{"formula": "SnSiO4", "sg": "Cmmm", "xc": "DFT-r2SCAN", "calculated Eg [eV]": 3.02}
{"formula": "NiPdGeSi(100)", "sg": "Pmn21", "case": "3.4 Å film", "xc": "AM05", "calculated Eg [eV]": 0.00}
{"formula": "WSSe", "sg": "Cm", "case": "nanosheet, 1 layer", "xc": "PBE+D3(BJ)", "calculated Eg [eV]": 1.79, "observed": "WSSe (P3m1): optical gap = 1.9 eV (film, 1 layer, 0 K, photoluminescence)"}
{"formula": "Cu3Au-type Ni3Mn(111)", "case": "4.0 Å film", "xc": "DFT (LDA)", "calculated Eg [eV]": 0.00, "observed": "bulk Ni3Mn (ordered fcc, Pm-3m): band gap = 0 eV (metallic, no gap)"}
{"formula": "InGaN2", "sg": "Pmc21", "case": "(010) surface, 17.7 Å film", "xc": "HSE06@PBE", "calculated Eg [eV]": 1.29, "observed": "In0.5Ga0.5N (alloy, wurtzite, P63mc): band gap = 1.75 eV (film, 295 K, optical absorption)"}
{"formula": "Ga2SeS", "case": "nanosheet", "xc": "HSE06@PBE", "calculated Eg [eV]": 2.84}
{"formula": "wurtzite CdS", "sg": "P63mc", "xc": "PBE0@PBE", "calculated Eg [eV]": 2.69, "observed": "band gap = 2.42 eV (bulk)"}
{"formula": "rock-salt VO", "sg": "Fm-3m", "xc": "DFT-r2SCAN", "calculated Eg [eV]": 0.00}
{"formula": "NiFe3", "case": "(111)-oriented film, about 8 Å thick, with Mo for the outermost Fe", "xc": "DFT-PBEsol", "calculated Eg [eV]": 0.00}
{"formula": "CrB-type CaSi", "sg": "Cmcm", "case": "(001) surface, 7.7 Å film", "xc": "r2SCAN+D3(BJ)", "calculated Eg [eV]": 0.00}
{"formula": "LiCsTeO4(100)", "sg": "I-4", "case": "6.0 Å film", "xc": "DFT-PBE", "calculated Eg [eV]": 3.07}
{"formula": "SnSi", "sg": "R3m", "xc": "DFT-r2SCAN", "calculated Eg [eV]": 0.00}
{"formula": "HfTe2 (hafnium ditelluride)", "sg": "P-3m1", "xc": "DFT-HSE06", "calculated Eg [eV]": 0.00}
{"formula": "Al5InN6", "sg": "R3", "xc": "DFT-r2SCAN", "calculated Eg [eV]": 3.52}
{"formula": "AlAs", "case": "(110) film, about 12 Å thick", "xc": "HSE06@PBE", "calculated Eg [eV]": 1.68}
{"formula": "O3-type NaCrS2", "sg": "R-3m", "case": "(11-20) surface, 5.3 Å film", "xc": "HSEsol", "remark": "doubtful: the cells may be in different spin or electronic states, so their differences needn't come from the stated change", "calculated Eg [eV]": 0.59}
{"formula": "InNi2Sb(100)", "sg": "Pmn21", "case": "7.6 Å film", "xc": "DFT-r2SCAN", "calculated Eg [eV]": 0.00}
{"formula": "HfZr2Ni3Sn3", "sg": "Imm2", "xc": "GW (G0W0 from PBE)", "calculated Eg [eV]": 0.81}
{"formula": "ε-indium monoselenide", "case": "nanosheet, 3 layers", "xc": "PBE0@PBE", "calculated Eg [eV]": 1.88, "observed": "InSe (P-6m2): optical gap = 2.84 eV (film, 1 layer, 300 K, photoluminescence)"}
{"formula": "InAg2AuO2", "sg": "P21/m", "xc": "revPBE", "calculated Eg [eV]": 0.00}
{"formula": "wurtzite boron phosphide(10-10)", "sg": "P63mc", "case": "11.0 Å film", "xc": "DFT-HSE06", "calculated Eg [eV]": 1.26, "observed": "bulk BP (F-43m): band gap = 2.0 eV (300 K)"}
{"formula": "RbBSe3(001)", "sg": "P21/c", "case": "5.9 Å film", "xc": "HSE06@PBE", "calculated Eg [eV]": 2.57}
{"formula": "LuYO3", "sg": "R3c", "xc": "DFT-PBEsol", "calculated Eg [eV]": 4.16}
{"formula": "cubic silver oxide(111)", "sg": "Pn-3m", "case": "11.1 Å film", "xc": "DFT-HSE06", "calculated Eg [eV]": 1.45, "observed": "bulk Ag2O (Pn-3m): band gap = 1.2 eV (300 K)"}